DFT results

When CaAl2O4 in P21/m (+1.6% biaxial strain in the (001) plane, other dimensions held) is calculated with DSH, the calculated minimum direct energy gap is 8.600 eV.

We ran GAM on Al2 In1 N4 Sc1 in R3m (+1.5% (0001) biaxial strain) and found that its calculated minimum direct energy gap is 1.938 eV.

We ran DFT (LDA) on Sr2YAgS4 in P2/m (on the lattice of Sr2YAgSe4) and found that its calculated minimum direct energy gap is 1.562 eV.

When Al4 As4 B1 Sb1 in Imm2 (under 6 GPa) is calculated with DFT-PBEsol, the calculated minimum direct energy gap is 0.935 eV.

We ran DFT-HSE06 on cubic CsO4Cl in F-43m and found that its calculated minimum direct energy gap is 7.357 eV.

When Bi1 O8 Sb1 V2 in P2 is calculated with DFT-HSE06, the calculated minimum direct energy gap is 3.654 eV.

When K2GeCl6 in I4/m (+4.5% shear strain between [100] and [001]) is calculated with GW (G₀W₀@PBEsol), the calculated minimum direct energy gap is 4.612 eV.

We ran DSH on As1 Ga4 In3 P6 in R3m (-1.5% (0001) biaxial strain) and found that its calculated minimum direct energy gap is 1.729 eV.

We ran HISS+SOC on Cs1 Si1 Te3 in P-1 and found that its calculated minimum direct energy gap is 2.119 eV, its VRH shear modulus G is 6.19 GPa, its Young's modulus (Voigt–Reuss–Hill average) is 15.48 GPa, its ν_H is 0.249, its polycrystalline longitudinal sound velocity is 2.058 km/s and its isotropic aggregate V_S is 1.189 km/s.

We ran DFT-PBEsol on sodium thiophosphate (Na3PS4) in Pmn2_1 and found that its calculated minimum direct energy gap is 2.781 eV. In experiments on Na3PS4 (P-421c), the band gap is 4.05 eV (powder, UV-vis diffuse reflectance).

When alumina (Al2O3) in C2/m (in the Ga2O3 lattice) is calculated with DFT-HSE06, the calculated minimum direct energy gap is 5.729 eV. In the lab, unstrained Al2O3 (R-3c) shows a band gap of 9.0 eV.

We ran HLE17 on Mg3ZnO4 in Pmm2 and found that its calculated minimum direct energy gap is 4.096 eV.

We ran B1WC on Bi1 Mg1 Rb1 in P4/nmm and found that its calculated minimum direct energy gap is 1.180 eV.

We ran MS2 on Ga1 Na1 Se2 in P-3m1 (in the NaAlSe2 lattice) and found that its calculated minimum direct energy gap is 1.589 eV.

We ran DFT-HSE06 on K2YBiS4 in P2/m and found that its calculated minimum direct energy gap is 2.959 eV.

We ran DFT (LDA) on Al1 In3 Se8 in Cm (remark: doubtful: the gap is so narrow that the bands may be crossed or inverted) and found that its calculated minimum direct energy gap is 0.175 eV.

We ran DFT-HSE06 on Ti2N2O in I4/mmm (on the lattice of Hf2N2O) and found that its calculated minimum direct energy gap is 2.155 eV.

When Al2 Ge2 O7 in C2/m is calculated with DFT-r2SCAN, the calculated minimum direct energy gap is 4.623 eV.

We ran DFT-HSE06 on Al4 Ga3 In1 P8 in R3m and found that its calculated minimum direct energy gap is 2.282 eV and its hole effective mass m_h* harmonically averaged over directions is 0.395 m0.

When Al3 As2 N1 in I-4m2 (uniaxial strain ε = -1.5% along [110]) is calculated with DFT-HSE06, the calculated minimum direct energy gap is 0.858 eV.

When ZnPbF6 in R-3 (+2% uniaxial strain along [1-100]) is calculated with GW (G₀W₀@r²SCAN), the calculated minimum direct energy gap is 5.104 eV.

We ran BLYP+D3(BJ) on MgHg4Se5 in I-4m2 (on the lattice of MgHg4S5) (remark: doubtful: the gap is so narrow that the bands may be crossed or inverted) and found that its calculated minimum direct energy gap is 0.125 eV.

When Cu1 H2 K1 in I-42d is calculated with mBJ, the calculated minimum direct energy gap is 3.250 eV.

We ran revPBE0 on Pb5 S4 Se1 in R3m (in the Hg5S4Se lattice) and found that its calculated minimum direct energy gap is 1.417 eV.

We ran GW (G₀W₀@PBE) on bismuth sulfobromide (BiSBr) in P2_1/m and found that its calculated minimum direct energy gap is 2.824 eV. In the lab, BiSBr (Pnma) shows a smallest direct gap of 1.97 eV (nanostructure, diffuse reflectance).

We ran DFT-HSE06 on cesium hafnium bromide (Cs2HfBr6) in Fm-3m (in the Cs2HfI6 lattice) and found that its calculated minimum direct energy gap is 4.646 eV.

When gold monosulfide (AuS) in C2/m (-1.5% (100) biaxial strain) is calculated with DFT (LDA), the calculated minimum direct energy gap is 1.411 eV.

We ran DFT-HSE06 on Li1 Rb1 Se2 Zn1 in I-4m2 and found that its calculated minimum direct energy gap is 2.938 eV.

We ran r²SCAN+D3(BJ) on RbLiTeCl6 in P312 and found that its calculated minimum direct energy gap is 3.350 eV.

We ran DFT-HSE06 on Cu2 Mg1 Se2 in P-3m1 and found that its calculated minimum direct energy gap is 1.602 eV.

We ran DFT-HSE06 on Cu2 Ga1 In1 Te4 in I-4 and found that its calculated minimum direct energy gap is 1.153 eV. In the lab, Cu2 Ga1 In1 Te4 (alloy, I-42d) shows a band gap of 1.27 eV (film, optical absorption).

We ran B1WC on 3R-molybdenum ditelluride (under 3 GPa) and found that its calculated minimum direct energy gap is 1.842 eV. In experiments on MoTe2 (P63/mmc) at ambient pressure, the smallest direct gap is 1.06 eV (spectroscopic ellipsometry).